| Compound | Space group | System | Theory | Remark | Result | measured |
|---|---|---|---|---|---|---|
| ordered InSe0.75S0.25 | P3m1 | - | DFT (LDA) | - | ΔHf -0.53 eV per atom | - |
| LaIr3Ge2 | P6/mmm | - | DFT (r2SCAN) | - | density of states within about 0.2 eV of the Fermi energy 0.305 states/eV per atom | - |
| GeSiN2O | Cm | under biaxial strain of -1% in the (001) plane | DFT-PBEsol | - | a 5.581 Å; lattice parameter b 9.020 Å; unit cell dimension c 5.005 Å; ρ_calc 3.816 g/cm3; average nearest-neighbor distance 1.708 Å; shortest Ge–neighbor distance in the first coordination shell 1.760 Å | - |
| Ga6NP5 | C222 | under biaxial strain of +2.4% in the (001) plane | DFT (LDA) | - | harmonic mean of the directional hole effective masses 0.138 m₀ | - |
| ordered Sn0.25Ge0.625Si0.125 | I-42m | +2% (001) biaxial strain, out-of-plane dimension fixed | GFN1-xTB (tight binding) | - | elastic strain energy 9.438 meV/atom; average in-plane stress (tensile positive) 2.828 GPa | - |
| WPt3 | I4/mmm | - | PW91 | - | density of states within about 0.2 eV of the Fermi energy 0.717 states/eV per atom; mean Fermi speed 4.119 10⁵ m/s | - |
| HfSn2SiO8 | Cmmm | - | HSE06@PBE | - | theoretical direct band gap 4.072 eV | - |
| GaAlO3 | R3m | under biaxial strain of +2% in the (0001) plane | MACE-MPA-0 (machine-learned potential) | - | atomic volume 10.2 Å3/atom | - |
| BaSrHfTiO6 | Pmmm | -0.75% uniaxial strain along [001] | DFT-PBE | doubtful: the result may have an error that comes from the set-up or the analysis | CBM effective mass 0.69 m₀ | - |
| Si2CGe | P-4m2 | - | DFT-PBE | - | atomic volume 15.4 Å3/atom | - |
| praseodymium(III) oxide | P-3m1 | - | hybrid DFT (HSE06) | - | total magnetic moment per atom 0.80 μB/atom | - |
| TiVO4 | I-4m2 | shear strain of +2.25% between the [110] and [001] directions | DFT-PBE | - | density of states within about 0.2 eV of the Fermi energy 0.547 states/eV per atom; DOS spin polarization near EF 95.38 %; highest spin moment of any atom 0.788 Bohr magnetons; elastic strain energy 0.921 meV/atom; shearing stress (τ) 1.197 GPa | - |
| rock-salt VC | Fm-3m | - | DFT (LDA) | - | atomic volume 8.6 Å3/atom | volume 9.14 Å³/atom (diffraction) |
| PtPdAu2 | P2/m | +1.5% uniaxial deformation along [100] | PET-MAD-S 1.6 (machine-learned potential) | - | elastic strain energy 1.075 meV/atom; uniaxial stress σ (positive in tension) 1.405 GPa | - |
| PtPd2Ni3Si3 | Amm2 | +1.12% shear strain between [010] and [001] | DFT-PBE | - | density of states within about 0.2 eV of the Fermi energy 0.253 states/eV per atom; elastic strain energy 0.298 meV/atom; shearing stress (τ) 0.675 GPa | - |
| InGa2Al3N6 | Cm | at 4 GPa | HSE06@PBE | - | theoretical E_gap 3.27 eV | - |